DFT results

C18H8F16I2N4 [P-1]; r2SCAN+rVV10; mean atomic volume 11.8 Å3/atom [lab value: volume = 12.54 Å³/atom (153 K, diffraction)]
Pt5ZrSi [P4/mmm]; r2SCAN; ε_2^inter(3 eV) 24; ε_2^inter(5 eV) 11
C11H20AuClN2 [C2/c]; r2SCAN+rVV10 shifted to the HSE06 gap; optical absorption edge at 1 μm⁻¹ (direct transitions only) 5.37 eV; calculated excess of the optical onset over the energy gap 0.07 eV; optical absorption edge at 10 μm⁻¹ (direct transitions only) 5.37 eV; direct absorption coefficient at 589 nm 0.00 per μm; limiting efficiency of a 0.5-micrometre-thick solar cell based on the direct absorption spectrum 0.0 %
GaInZnSe4 [I-4]; r2SCAN+rVV10 shifted to the HSE06 gap; index of refraction at 589 nm for light polarized perpendicular to the c-axis 2.92; n (E ∥ c, λ = 589 nm) 2.84
Rb2Ga2P2S9 [Pmn21]; r2SCAN+rVV10; B/G 2.39; longitudinal speed of sound 3.26 km s⁻¹; speed of sound (transverse waves) 1.69 km s⁻¹; Debye sound velocity v_D 1.89 km s⁻¹; Debye characteristic temperature 188 K; κ_min 0.41 W/(m K)
IrRuNb6 [Pm-3]; r2SCAN; 4d orbital population per Nb atom (occupied states) 4.2; normalized first moment of the occupied Nb 4d projected density of states about E_F -2.25 eV; 4d orbital population per Ru atom (occupied states) 7.2; normalized first moment of the occupied Ru 4d projected density of states about E_F -2.63 eV; 5d orbital population per Ir atom (occupied states) 7.7; normalized first moment of the occupied Ir 5d projected density of states about E_F -3.49 eV
Hf2N [Pnnm]; r2SCAN; elastic stiffness constant C11 314 GPa; elastic stiffness constant C12 173 GPa; elastic stiffness constant C13 78.6 GPa; elastic stiffness constant C22 301 GPa; elastic stiffness constant C23 135 GPa; elastic stiffness constant C33 411 GPa
WSnCu6Se8 [F-43m]; r2SCAN; elastic stiffness constant C11 73.2 GPa; elastic stiffness constant C12 42.9 GPa; elastic stiffness constant C44 28.6 GPa